Formula; Symmetry; experiment; Functional; Remark; Result
B3As2P; Cc; -; HSE06+D3; -; "calculated minimum direct band gap 2.56 eV; bandgap calculated with spin–orbit coupling (SOC) 1.75 eV; crystallographic density Dx 4.72 g/cm3; energy above the lowest-energy combination of other phases 4 meV atom⁻¹"
LaInN2; Pnma; -; DFT-HSE06; -; calculated minimum direct band gap 1.65 eV
Th7Sb6F10; #174; -; DFT-r2SCAN; -; calculated minimum direct band gap 0.17 eV
BiWSbO6; #5; -; DFT-HSE06; -; "calculated minimum direct band gap 3.37 eV; bandgap calculated with spin–orbit coupling (SOC) 2.95 eV"
Pb5Ti4O13; #5; -; r²SCAN+rVV10; -; calculated minimum direct band gap 2.44 eV
MoN2H2; #160; -; DFT-HSE06; -; calculated minimum direct band gap 2.44 eV
La8Ga16O35Te; Cm; -; r²SCANh; -; "calculated minimum direct band gap 3.20 eV; bandgap calculated with spin–orbit coupling (SOC) 3.13 eV; crystallographic density Dx 5.80 g/cm3; energy above the lowest-energy combination of other phases 119 meV atom⁻¹"
Mg4Zn2As2Te3; #119; -; DFT-HSE06; -; calculated minimum direct band gap 1.07 eV
Os3As2S4; P21/c; -; DFT-HSE06; -; "calculated minimum direct band gap 1.46 eV; bandgap calculated with spin–orbit coupling (SOC) 1.29 eV"
Cs2PtTe2S; P21/m; -; DFT-HSE06; -; "calculated minimum direct band gap 1.65 eV; bandgap calculated with spin–orbit coupling (SOC) 1.41 eV"
Cu2W2O7; #14; -; DFT-r2SCAN; -; calculated minimum direct band gap 0.81 eV
Mg2CdS3; #12; -; DFT-HSE06; -; calculated minimum direct band gap 2.66 eV
P4O6S; P21/c; -; DFT-HSE06; -; calculated minimum direct band gap 4.77 eV
Zn2SnSiN4; Pc; -; DFT-HSE06; -; "calculated minimum direct band gap 2.98 eV; bandgap calculated with spin–orbit coupling (SOC) 2.89 eV"
In2AlN3; #36; -; DFT-HSE06; -; "calculated minimum direct band gap 2.06 eV; bandgap calculated with spin–orbit coupling (SOC) 2.06 eV"
Li5InAs2Te; #119; -; r²SCANh; -; "calculated minimum direct band gap 1.78 eV; bandgap calculated with spin–orbit coupling (SOC) 1.65 eV; crystallographic density Dx 3.84 g/cm3; energy above the lowest-energy combination of other phases -20 meV atom⁻¹"
Cs2AgScF6; #225; -; DFT-HSE06; -; calculated minimum direct band gap 5.98 eV
CsCuWTe4; #82; -; DFT-HSE06; -; "calculated minimum direct band gap 1.52 eV; bandgap calculated with spin–orbit coupling (SOC) 1.04 eV"
copper indium diselenide; #10; CuInSe2 (I-42d): band gap = 1.04 eV (298 K); r²SCAN+rVV10; -; calculated minimum direct band gap 0.36 eV
InVTe2O8; #14; -; DFT-HSE06; -; calculated minimum direct band gap 4.10 eV
KSr2Hf2TiON5; #129; -; DFT-HSE06; -; calculated minimum direct band gap 1.95 eV
CsYSe2; #166; -; DFT-HSE06; -; "calculated minimum direct band gap 3.43 eV; bandgap calculated with spin–orbit coupling (SOC) 2.48 eV"
BTe; R-3m; -; DFT-HSE06; -; "calculated minimum direct band gap 3.23 eV; bandgap calculated with spin–orbit coupling (SOC) 1.73 eV"
Cs3Mn2Se4; #63; -; DFT-HSE06; -; calculated minimum direct band gap 1.39 eV
TlSmMo2O8; #126; -; DFT-HSE06; 4f levels left out; calculated minimum direct band gap 4.58 eV
RhGeF6; #2; -; DFT-HSE06; -; "calculated minimum direct band gap 3.46 eV; bandgap calculated with spin–orbit coupling (SOC) 3.25 eV; crystallographic density Dx 4.59 g/cm3; energy above the lowest-energy combination of other phases 3 meV atom⁻¹"
La2ZrTe4Se; #62; -; DFT-HSE06; -; "calculated minimum direct band gap 1.21 eV; bandgap calculated with spin–orbit coupling (SOC) 0.94 eV"
Ra2Ba2O(O2)3; #51; -; DFT-HSE06; -; calculated minimum direct band gap 4.01 eV
La2MgGeO6; #148; -; DFT-HSE06; -; "calculated minimum direct band gap 6.24 eV; crystallographic density Dx 6.69 g/cm3; energy above the lowest-energy combination of other phases 3 meV atom⁻¹"
lead sulfide; #63; "PbS (Fm-3m): band gap = 0.41 eV (powder, diffuse reflectance); PbS (rocksalt, Fm-3m): smallest direct gap = 0.41 eV (300 K, direct)"; DFT-HSE06; -; "calculated minimum direct band gap 1.61 eV; bandgap calculated with spin–orbit coupling (SOC) 1.22 eV"
cubic dysprosium pyrogermanate; -; -; DFT-HSE06; 4f levels left out; calculated minimum direct band gap 5.29 eV
LaAlO3; I4/mcm; "LaAlO3 (amorphous): band gap = 5.6 eV; LaAlO3 (perovskite, R-3c): band gap = 5.6 eV"; DFT-HSE06; -; "calculated minimum direct band gap 5.03 eV; bandgap calculated with spin–orbit coupling (SOC) 4.94 eV"